{"formula": "Ta3Cr", "sg": "P4/mmm", "case": "(100) biaxial strain, ε = -2%", "xc": "PET-OMat-S (machine-learned potential)", "average volume per atom [Å³ per atom]": 16.4}
{"formula": "Ga3Al2N4Sb", "sg": "Cm", "xc": "DFT (r2SCAN)", "mean bond length between the Sb site and its 4 nearest neighbours [Å]": 2.518}
{"formula": "Ru3As2", "sg": "P-3m1", "xc": "rSCAN", "remark": "doubtful: it includes the strain energy of another functional's geometry", "ΔE_f [eV atom⁻¹]": -0.13}
{"formula": "WTaRu6", "sg": "P-6m2", "xc": "hybrid DFT (HSE06)", "average volume per atom [Å³ per atom]": 14.1}
{"formula": "Hg2Ag3", "sg": "C2/m", "xc": "DFT (LDA)", "lowest zone-center optical phonon frequency (negative if imaginary) [cm^-1]": 83.37}
{"formula": "Gd3ZrO", "sg": "P-4m2", "case": "-1.5% uniaxial strain along [001]", "xc": "r2SCAN+SOC", "net magnetization [μ_B/atom]": 0.00}
{"formula": "LaAlSe2", "sg": "P21/m", "xc": "DFT (r2SCAN)", "remark": "without LO-TO splitting", "highest phonon wavenumber at q = 0 (without LO–TO splitting) [cm^-1]": 351}
{"formula": "La4O4TeS", "sg": "Cmmm", "xc": "hybrid DFT (HSE06)", "computed direct band gap [eV]": 3.421}
{"formula": "MoPt2-type WPt2", "xc": "HISS", "DOS within ~0.2 eV of E_F [states/eV per atom]": 0.396, "average band velocity magnitude at E_F [10⁵ m/s]": 7.333}
{"formula": "SnTi3CGe3", "sg": "P3m1", "xc": "SevenNet-0 (machine-learned potential)", "remark": "without LO-TO splitting", "highest phonon wavenumber at q = 0 (without LO–TO splitting) [cm^-1]": 747}
{"formula": "Ta3Ru4Cu", "sg": "Pmmm", "case": "uniaxial strain ∥ [001]: +1.5%", "xc": "MACE-MPA-0 (machine-learned potential)", "average volume per atom [Å³ per atom]": 15.2}
{"formula": "CoSn2", "sg": "I4/mcm", "case": "uniaxial strain ∥ [100]: +2.4%", "xc": "LDA+SOC", "DOS within ~0.2 eV of E_F [states/eV per atom]": 0.507}
{"formula": "Ti3ZnC", "sg": "P63/mmc", "xc": "rMS-RPBEl", "DOS within ~0.2 eV of E_F [states/eV per atom]": 0.749}
{"formula": "ZrPt2Ni", "sg": "P4/mmm", "xc": "RPA@PBEsol", "remark": "doubtful: it includes the strain energy of another functional's geometry", "ΔE_f [eV atom⁻¹]": -0.92}
{"formula": "Ga4BAs5", "sg": "R3m", "case": "uniaxial strain ∥ [11-20]: -0.5%", "xc": "GFN1-xTB (tight binding)", "average volume per atom [Å³ per atom]": 21.7}
{"formula": "ordered Au5Sn0.5Ge0.5", "sg": "P-1", "xc": "DFT (PBEsol)", "compression modulus [GPa]": 147}
{"formula": "BaRuRhP2", "sg": "I-4m2", "xc": "SevenNet-l3i5 (machine-learned potential)", "average volume per atom [Å³ per atom]": 20.4}
{"formula": "beta-Ga2O3", "sg": "C2/m", "case": "+3% biaxial strain in the (010) plane, other dimensions held", "measured": "unstrained Ga2O3 (C2/m): electronic permittivity = 3.7 (from n squared); unstrained Ga2O3 (β, C2/m): refractive index = 1.9 (approximate, near infrared)", "xc": "DFT (PBEsol)", "lowest zone-center optical phonon frequency (negative if imaginary) [cm^-1]": 103.1, "relative permittivity ε_r (electronic contribution, averaged over directions)": 4.352, "polarization-averaged long-wavelength refractive index": 2.086}
{"formula": "CoAuSn4", "sg": "P4/mmm", "xc": "DFT (PBEsol)", "average volume per atom [Å³ per atom]": 21.8}
{"formula": "AlSeCl7", "sg": "P1", "case": "under 4 GPa", "measured": "AlSeCl7 (P1) at ambient pressure: volume = 28.02 Å³/atom (diffraction)", "xc": "MACE-MPA-0+D3(BJ) (machine-learned potential)", "average volume per atom [Å³ per atom]": 22.7}
{"formula": "SiO2", "sg": "I-42d", "case": "uniaxial strain ∥ [110]: +1%", "xc": "DFT (PBEsol)", "elastic strain energy [meV/atom]": 0.225, "applied uniaxial stress (σ > 0 for tension) [GPa]": 0.476}
{"formula": "zircon-type ZrSiO4", "case": "(110) biaxial strain, ε = +1.5%", "measured": "unstrained ZrSiO4 (I41/amd): volume = 10.95 Å³/atom (diffraction)", "xc": "rigid-ion Morse (force field)", "average volume per atom [Å³ per atom]": 11.1}
{"formula": "TiAl", "sg": "Pnma", "xc": "DFT (r2SCAN)", "polycrystalline shear wave velocity [km s⁻¹]": 4.368, "Θ_D (elastic) [K]": 572.4}
{"formula": "ScIrRhSi2", "sg": "I-4m2", "xc": "AM05", "average volume per atom [Å³ per atom]": 15.3}
{"formula": "Cd5HgS4Se2", "sg": "P3m1", "xc": "DFT (r2SCAN)", "electron band mass [m0]": 0.11}
{"formula": "WP2", "sg": "C2/m", "case": "+3% uniaxial strain along [100], other dimensions held", "xc": "PET-MAD-S 1.6 (machine-learned potential)", "elastic strain energy [meV/atom]": 11.47, "applied uniaxial stress (σ > 0 for tension) [GPa]": 7.770}
{"formula": "beta-W", "case": "(001) biaxial strain, ε = +0.75%", "measured": "unstrained W (Pm-3n): volume = 16.42 Å³/atom (diffraction)", "xc": "DFT (PBEsol)", "average volume per atom [Å³ per atom]": 16.1}
{"formula": "ordered Hf0.5Ti2.5MoGa2", "sg": "C2/m", "case": "(001) biaxial strain, ε = +2.4%", "xc": "PET-OMAD-S (machine-learned potential)", "lowest zone-center optical phonon frequency (negative if imaginary) [cm^-1]": 61.04}
{"formula": "Y2O", "sg": "P6_3mc", "xc": "DFT (PBEsol)", "ΔE_f [eV atom⁻¹]": -1.91}
{"formula": "TaNiSi", "sg": "F-43m", "xc": "DFT (PBEsol)", "ΔE_f [eV atom⁻¹]": -0.38}
{"formula": "ordered Mg0.5Zn0.5CuGa", "sg": "P-3m1", "xc": "BEEF-vdW", "average volume per atom [Å³ per atom]": 15.8}
{"formula": "Ti3Mn2Pd", "sg": "P4/mmm", "xc": "BLYP", "DOS within ~0.2 eV of E_F [states/eV per atom]": 0.464}